Simulation summary

Within PET-MAD-S 1.6 (machine-learned potential), MoV2Si in Ama2, no. 40 is found to have a G_VRH of 123.2 GPa, an aggregate Young's modulus Y (VRH) of 310.9 GPa, a Poisson's ratio (Hill) of 0.262, a longitudinal sound velocity vl (polycrystalline) of 7.371 km s⁻¹, an aggregate shear-wave velocity VS of 4.189 km s⁻¹ and a Debye temperature ΘD from the average sound velocity of 584.4 K.
Zn2Pd8Sb (110) in C2/m, no. 12 (11.6 Å thick film) was studied in PET-OMat-S (machine-learned potential), where its surface formation energy equals 1.34 J m⁻².
Br substituting for Se (site 4 of 4) in InGa2TeSe2 in P1 (1 in 12) was studied in rVV10, where its substitutional energy equals 0.32 eV.
Within HSE06, Pd(Ge)^{0} (next to 2 Ge, 2 Pd and 4 Pt) in PdPt7Ge3Si5 in Pm, no. 6 (32-atom simulation cell, with respect to the elemental phases) (remark: doubtful: it includes the strain energy of another functional's geometry) is found to have a defect formation enthalpy ΔHf of 0.01 eV.
Ga2PAs in R-3m was studied in r2SCAN, where its unit-cell parameter a equals 3.925 Å, its c equals 39.03 Å, its crystal density equals 4.695 g cm⁻³, its ⟨dNN⟩ equals 2.376 Å and its minimum distance between any two atoms equals 2.327 Å.
The (110) surface of K2NaRhF6 in Fm-3m (8.9 Å film) was studied in PBEsol, where its surface formation energy equals 0.45 J m⁻².
Nb(Sc) in ScLaMg6 in P4/mmm, no. 123 (1 of 4 replaced) was studied in r2SCAN, where its substitutional energy equals 1.79 eV.
FeNbGe (010) in Pnma, no. 62 (7.6 Å thick film) was studied in PBEsol, where its net magnetic moment μ equals 0.42 Bohr magnetons per atom.
Within r²SCAN+D3(BJ), Mo2V2S7Se in P3m1 is found to have a DOS near EF (about ±0.4 eV) of 0.159 states/eV per atom, a DOS spin polarization near EF of -53.97 % and a largest atomic spin magnetic moment of 0.959 μ_B.
V(Zr)^{0} (site 2 of 2) in TiZr2Pb3O9 in P3m1, no. 156 (simulation box of 30 atoms) was studied in LDA (remark: doubtful: the moment doesn't fit the electron count, so bands are partly filled on this k-mesh), where its total spin magnetic moment of the cell equals 3.437 μ_B and its largest atomic spin magnetic moment equals 1.019 μ_B.
Cr(Nb) in W7Nb in P4/mmm, no. 123 (1 of 4 replaced) was studied in PBEsol, where its DOS near EF (about ±0.4 eV) equals 0.453 states/eV per atom.
Pd(Co) (site 4 of 7) in Cu4NiCo7 in P3m1, no. 156 (4.76% Pd doping) was studied in PBEsol, where its DOS near EF (about ±0.4 eV) equals 0.823 states/eV per atom, its DOS spin polarization near EF equals -41.81 %, its total spin magnetic moment of the cell equals 32.27 μ_B and its largest atomic spin magnetic moment equals 1.679 μ_B.
Bi substituting for Cd in CdZn4O5 in I-4m2 (1 in 5) was studied in r2SCAN, where its substitutional energy equals 1.51 eV.
W(Ti) in baddeleyite TiO2 (1 of 8 replaced) was studied in WC, where its calculated widest band gap in the vicinity of the Fermi level equals 2.024 eV and its calculated gap between the highest occupied and lowest unoccupied levels equals 0.000 eV. In experiments on undoped TiO2 (anatase, I41/amd), the band gap is 3.3 eV (powder, UV-vis diffuse reflectance).
NiHf2Ge2 (010) in C2/m, no. 12 (7.8 Å thick film) was studied in r2SCAN, where its ⟨dNN⟩ equals 2.494 Å, its distance between the top and bottom atomic planes of the slab equals 6.404 Å and its minimum distance between any two atoms equals 2.268 Å.
Hf3Zr3GaSb2 in P-62m was studied in PBEsol, where its volume per atom equals 20.9 Å3/atom.